Simulation summary

| Formula | Symmetry | System | Functional | Remark | Result | measured |
|---|---|---|---|---|---|---|
| Sc2AlN3 | I4/mmm | - | DFT-PBEsol | - | bulk modulus 218 GPa | - |
| IrCuO3 | C2/m | - | SevenNet-l3i5 (machine-learned potential) | doubtful: it relaxed to a cell whose proportions differ from the given one's by over 8% | ΔEf -0.6 eV atom⁻¹ | - |
| ordered Hf0.5Zr0.5As0.5P0.5 | P6_3mc | Ti incorporated on the Zr sublattice (Ti_Zr), substitution level 1/8 | DFT (r2SCAN) | - | density of states within about 0.4 eV of the Fermi energy 0.280 states/eV per atom | - |
| AgTaF6 (silver hexafluorotantalate) | P4_2/mcm | - | DFT (r2SCAN) | - | a-axis length 5.005 Å; lattice parameter c 9.335 Å | a = 4.995 Å (single crystal, single-crystal X-ray diffraction) |
| Cs2CuAuCl2Br4(100) | I4/mmm | t_film = 11.2 Å | DFT-PBEsol | - | surface energy per unit area 0.1 J m-2 | - |
| IrAg2CuAl4 | P3m1 | neutral interstitial O (O_i), supercell size: 32 atoms | hybrid DFT (HSE06) | - | density of states within about 0.4 eV of the Fermi energy 0.227 states/eV per atom | - |
| MgLaSn | I4/mmm | (100) surface, 9.1 Å film | hybrid DFT (HSE06) | - | calculated energy gap 0.0 eV | - |
| auricupride (AuCu3) | - | (311) face, t_film = 6.7 Å | vdW-DF3-opt2 | doubtful: it includes the strain energy of another functional's geometry | surface energy per unit area 1.7 J m-2 | - |
| Pb2CdSeTe2 | C2/m | - | DFT-PBEsol | - | average volume per atom 30 Å3/atom | - |
| AlFeNi2C | P4/mmm | - | DFT-PBEsol | - | polycrystalline shear wave velocity 3.755 km s⁻¹; θD^el 575.0 K | - |
| θ-Al2O3 | C2/m | Cr substituting for Al (6-fold site), 1 in 12 | GAM | - | total spin moment ms of the cell 3 Bohr magnetons | - |
| Co5PdHfGe4 | Amm2 | - | DFT (r2SCAN) | - | average volume per atom 13 Å3/atom | - |
| chalcopyrite zinc tin arsenide | I-42d | - | PBE0-1/3+SOC | - | calculated largest energy gap near the Fermi level 1.714 eV; calculated energy gap between occupied and unoccupied states 1.714 eV | band gap 0.73 eV (chalcopyrite, 300 K) |
| Al6C3N2 | R-3m | - | ωB97X | - | calculated largest energy gap near the Fermi level 5.375 eV; calculated energy gap between occupied and unoccupied states 5.375 eV | - |
| Cu2ZnGeS2Te2 | Fmm2 | Si incorporated on the Ge sublattice (Si_Ge), substitution level 1/4 | hybrid DFT (HSE06) | - | density of states within about 0.4 eV of the Fermi energy 0.018 states/eV per atom | - |
| PbSe2 (lead diselenide) | I4/mcm | Na incorporated on the Pb sublattice (Na_Pb), substitution level 1/8 | r²SCAN+rVV10 | - | ΔE_sub -0.9 eV | - |
| CsAgSe4 | P212121 | (001) surface, 13.9 Å film | hybrid DFT (HSE06) | - | calculated lowest direct bandgap 2.049 eV | bulk CsAgSe4 (P212121): band gap 1.63 eV (optical diffuse reflectance) |
| Pd5Ni(10-10) | R32 | t_film = 6.7 Å | hybrid DFT (HSE06) | doubtful | spin polarization around the Fermi energy -61.76 % | - |
| Y5ZrSb6 | C2/m | - | DFT-PBEsol | - | bulk modulus 71 GPa | - |
| V3Al(110) | P4/mmm | t_film = 4.3 Å | hybrid DFT (HSE06) | - | calculated energy gap 0.0 eV | bulk V3Al (A15, Pm-3n): band gap 0 eV (a metal, no gap) |
| ordered Ta0.5Nb0.5W(110) | Fm-3m | t_film = 4.5 Å | DFT-PBEsol | - | surface energy per unit area 3.1 J m-2 | - |
| ScSbSe3 | P2_1/m | freestanding sheet, 1 layer thick | r²SCAN+D3(BJ) | - | VBM depth below vacuum 5.5 eV | - |
| Ti4NiAgAl6 | Imm2 | neutral Al vacancy (V_Al) (site 3 of 6), 24-atom simulation cell, with respect to the elemental phases | r²SCAN-L | doubtful: it includes the strain energy of another functional's geometry | formation energy E_f 2.2 eV | - |
| V6CrRu5 | Immm | - | PET-OMat-S (machine-learned potential) | - | average volume per atom 13 Å3/atom | - |
| MoO2 (molybdenum dioxide) | - | (111)-oriented slab, ~8 Å thick | WC | - | magnetic moment per atom 0.7 μB/atom | - |
| Ir2CuZn | P4mm | neutral Zn on the Ir site (Zn_Ir) (next to 4 Cu and 8 Ir), supercell size: 32 atoms | DFT (r2SCAN) | - | density of states within about 0.4 eV of the Fermi energy 0.625 states/eV per atom | - |
| PdNi | C2/m | (001) surface, 13.0 Å film | DFT (r2SCAN) | doubtful: it includes the strain energy of another functional's geometry | surface energy per unit area 1.8 J m-2 | - |
| Nb3Mo3PtAl | R3 | Pb incorporated on the Al sublattice (Pb_Al), substitution level 1/4 | r²SCAN+SOC | - | density of states within about 0.4 eV of the Fermi energy 0.971 states/eV per atom | - |
| L12 Fe3Ge | - | Ni incorporated on the Ge sublattice (Ni_Ge), substitution level 1/8 | SOGGA | - | density of states within about 0.4 eV of the Fermi energy 0.796 states/eV per atom; spin polarization around the Fermi energy -43.64 %; highest spin moment of any atom 2.277 Bohr magnetons | - |
| HfTi2AlN | Cmcm | - | DFT (r2SCAN) | - | density of states within about 0.2 eV of the Fermi energy 0.475 states/eV per atom | - |
| Fr2AgAuCl6 | I4/mmm | (100) surface, 7.2 Å film | DFT (r2SCAN) | - | conduction band minimum below the vacuum level 5.1 eV | - |
| Cs2AgCl(001) | Cmcm | t_film = 19.5 Å | AM05 | doubtful: it includes the strain energy of another functional's geometry | surface energy per unit area 0.2 J m-2 | - |